DFT results

| Crystal | Symmetry | Case | Theory | Result | observed |
|---|---|---|---|---|---|
| Cu1 Os2 Sb4 Sn1 | I-42m, tetragonal | - | DFT-r2SCAN | bulk elastic modulus 71 GPa | - |
| Cl2 O3 Si2 | I213, cubic | - | DFT-r2SCAN | calculated density 1.86 g/cm^3; decomposition energy ΔEd (compound minus competing phases) 14 meV/atom; cohesive energy per atom 5.37 eV atom⁻¹ | - |
| Br1 Cl1 Tl2 | P21/m, monoclinic | - | r2SCAN+rVV10 | calculated density 6.69 g/cm^3; cohesive energy per atom 2.92 eV atom⁻¹ | - |
| Eu2 Mg1 | I4/mcm, tetragonal | - | DFT-PBE | net magnetic moment μ 5.05 Bohr magnetons per atom | - |
| MgAg3Al2 | Immm | - | DFT-r2SCAN | calculated bandgap energy 0.00 eV | - |
| Ca1 F6 Po1 | Fm-3m, cubic | - | DFT-HSE06 | calculated bandgap energy 6.80 eV | - |
| LiH2PO2 | C2/m | - | rev-vdW-DF2 | volume per atom 12.8 Å³ per atom | volume = 12.86 Å³/atom (293 K, diffraction) |
| Fe9 La1 Si4 | I4/mcm, tetragonal | - | DFT-r2SCAN | calculated density 6.61 g/cm^3; decomposition energy ΔEd (compound minus competing phases) 25 meV/atom; cohesive energy per atom 4.90 eV atom⁻¹; density of states at the Fermi energy 0.68 per eV per atom | - |
| Cr1 Mo1 O4 | I41md, tetragonal | - | r2SCAN+U | calculated density 5.53 g/cm^3 | - |
| TlVCl3 | P63/mmc | - | DFT-PBE | ΔEf -1.18 eV atom⁻¹ | - |
| Hg-1212 (Hg1212) | - | - | DFT-r2SCAN | volume per atom 15.9 Å³ per atom | - |
| Fe1 Mo2 O4 | I41/amd, tetragonal | double counting: fixed, kelvin: 600 | PBEsol+DMFT at 600 K with a fixed double counting, paramagnetic | largest PM-state long-lived site magnetic moment along one axis calculated with DMFT 3.7 Bohr magnetons; largest unscreened (instantaneous) local moment along one axis within DMFT 3.78 Bohr magnetons | - |
| Mn2 O6 Re1 Y1 | P21, monoclinic | - | DFT-r2SCAN | ΔEf -2.33 eV atom⁻¹ | - |
| nitrosyl iodide (NOI) | C2/m, monoclinic | start: r²SCAN | GW (G0W0@r2SCAN) | calculated bandgap energy 1.86 eV | - |
| Cu1 K1 Mn2 O6 | C2/m, monoclinic | gap: HSE06, wavelength: 589, thickness: 500 | r2SCAN+U with independent particles and HSE06's gap, at 589 nm | refractive index at 589 nm (for photon energies below the direct gap) 2.38; double refraction at 589 nm (if that is longer than the direct-gap wavelength) 0.520 | - |
| I7 Lu3 Se1 | P3m1, trigonal | - | rev-vdW-DF2 | net magnetic moment μ 0.00 Bohr magnetons per atom | - |